First-principles data

When a neutral O interstitial in Rb4MnBr6 in R-3c (44-atom cell) is calculated with r2SCAN+rVV10, the calculated largest energy gap near the Fermi level is 2.318 eV and the calculated electronic gap between occupied and empty levels is 2.318 eV.
When Ba3ZnO4 in R-3c is calculated with DFT-HSE06, the calculated largest energy gap near the Fermi level is 3.506 eV and the calculated electronic gap between occupied and empty levels is 3.506 eV.
We ran DFT (LDA) on P substituting for S (next to 3 Cd and 1 Zn) in MgCdZn2S4 in P3m1 (25% P) and found that its calculated largest energy gap near the Fermi level is 0.367 eV and its calculated electronic gap between occupied and empty levels is 0.000 eV.
When In substituting for Hg (site 1 of 2) in Hg2GeTe4 in I-4 (1 in 10) is calculated with DFT-HSE06, the calculated largest energy gap near the Fermi level is 0.676 eV and the calculated electronic gap between occupied and empty levels is 0.000 eV. When undoped Hg2GeTe4 (I-4) is measured, the band gap is 0.4 eV (polycrystal, Goldsmid-Sharp estimate from the measured Seebeck maximum).
When Ag2CuPS4 in I-4 is calculated with mBJ, the calculated largest energy gap near the Fermi level is 1.990 eV and the calculated electronic gap between occupied and empty levels is 1.990 eV.
When the neutral point defect V_Se (site 2 of 3) in HgZn5S3Se3 in Pmm2 (24-atom simulation cell) is calculated with r2SCAN+D4+SOC, the calculated largest energy gap near the Fermi level is 1.285 eV and the calculated electronic gap between occupied and empty levels is 1.285 eV.
When the neutral point defect V_P in ordered AlP0.2Sb0.8 in I-4 (40-atom simulation cell) is calculated with TASK, the calculated largest energy gap near the Fermi level is 0.848 eV.
When the point defect Cl_O (next to 1 Bi and 2 Ga) in GaBiO4 in Cmmm (1 out of 16) is calculated with PBEsol+D3(BJ), the calculated largest energy gap near the Fermi level is 1.546 eV and the calculated electronic gap between occupied and empty levels is 0.000 eV.
We ran DFT-HSE06 on the point defect Ba_La in double perovskite NaLa2RuO6 (1 out of 8) (remark: not the ground state; doubtful) and found that its calculated largest energy gap near the Fermi level is 1.111 eV.
When the point defect As_Ga in rhombohedral LaGaO3 (1 out of 6) is calculated with MS1, the calculated largest energy gap near the Fermi level is 2.113 eV and the calculated electronic gap between occupied and empty levels is 2.113 eV. In experiments on undoped LaGaO3 (orthorhombic perovskite, Pnma), the band gap is 4.4 eV.
We ran DFT-PBEsol on LaTaN2O in Pmc21 and found that its calculated largest energy gap near the Fermi level is 1.239 eV and its calculated electronic gap between occupied and empty levels is 1.239 eV. In the lab, LaTaN2O (phase not stated) shows an optical gap of 2.0 eV (powder, diffuse reflectance onset).
When the neutral point defect Kr_i in KNiRhCl6 in P312 (27-atom simulation cell) is calculated with TM, the calculated largest energy gap near the Fermi level is 1.694 eV and the calculated electronic gap between occupied and empty levels is 1.694 eV.